Simulation summary

optB86b-vdW predicts that a two-dimensional crystal of 1T-VTe2 in P-3m1, trigonal (5 monolayers) has a work function of 4.81 eV. Experimentally, VTe2 (P-3m1) has a work function of 4.7 eV (film, 1 layer, (001) face, 300 K, synchrotron photoemission). WC gives ordered Hg0.5Zn0.5Se in R3m, rhombohedral a theoretical band gap of 0.00 eV.